Formula & Symmetry & Case & Theory & Remark & Result & experimental value \\
\hline
Si$_4$Ti$_2$VZr & Cmmm & - & DFT (PBEsol) & - & mean atomic volume 14.7 Å^3/atom & - \\
O$_6$Pb$_2$TiZr & I4/m & - & RPBE & - & mean atomic volume 13.7 Å^3/atom & - \\
WMo3Se7Te & P3m1 & - & PBE+D3(BJ) & - & lattice parameter a 3.305 Å; c-axis lattice parameter 25.76 Å; ρ 7.850 g/cm^3; mean nearest-neighbour distance 2.547 Å & - \\
antiperovskite OSnYb$_3$ & Pm$\bar{3}$m & - & MACE-MPA-0 (machine-learned potential) & - & formation energy from the elements -1.84 eV atom⁻¹ & - \\
ordered Hg$_{0.5}$Zn$_{0.5}$Te & P3m1 & uniaxial [0001] strain of +1% & PET-OMat-S (machine-learned potential) & without LO-TO splitting & highest Γ-point phonon frequency 160 1/cm & - \\
ordered TiGe$_{0.5}$Si$_{1.5}$ & C222 & shear strain of +5.4% between the [010] and [001] directions & LAK & - & near-Fermi-level density of states (DOS, window half-width ≈ 0.4 eV) 0.336 states/eV per atom; energy relative to the unstrained structure 11.11 meV per atom; shear stress 4.474 GPa & - \\
Cu$_6$GeZn & P$\bar{6}$m2 & uniaxial [0001] strain of +1% & PET-OMAD-S (machine-learned potential) & - & energy relative to the unstrained structure 0.641 meV per atom; σ (uniaxial, tension positive) 1.671 GPa & - \\
Pt6TiSi2 & P-6 & -3% biaxial strain in the (0001) plane & r2SCAN meta-GGA & - & lattice parameter a 6.478 Å; c-axis lattice parameter 3.677 Å; ρ 15.84 g/cm^3; mean nearest-neighbour distance 2.432 Å; minimum distance from Ti to its nearest neighbors 2.450 Å; longest Ti bond length in the first coordination shell 2.715 Å & - \\
K2NiF4-type O$_4$SnSr$_2$ & I4/mmm & - & PET-OMAD-S (machine-learned potential) & - & mean atomic volume 14.7 Å^3/atom & - \\
PbTi2SnO6 & P4/mmm & - & DFT (PBEsol) & - & computed band-gap energy 1.21 eV & - \\
CuAu-ordered Ga$_{0.5}$Al$_{0.5}$N & - & - & PBEsol+D3(BJ) & - & computed band-gap energy 2.89 eV & - \\
AgBiS$_2$ & Amm2 & - & vdW-DF-C09 & - & mean atomic volume 22.5 Å^3/atom & AgBiS2 (P-3m1): volume = 22.79 Å³/atom (diffraction) \\